Benchmark for ZnB12O14(OH)10 (P21/c)

Volume: calculated: r2SCAN+D3 8.74 Å³/atom; SCAN 8.79 Å³/atom; r2SCAN 8.89 Å³/atom; PBE 9.32 Å³/atom; vdW-DF-cx 8.91 Å³/atom; r2SCAN+rVV10 8.7 Å³/atom; rVV10 9.02 Å³/atom; HSE06+D3 8.79 Å³/atom; optB86b-vdW 8.89 Å³/atom; rev-vdW-DF2 8.93 Å³/atom; HSE06 9.07 Å³/atom; HSEsol 8.76 Å³/atom; PBE0 9.06 Å³/atom; PBEsol 8.88 Å³/atom | lab: 8.94 Å³/atom (296 K, diffraction)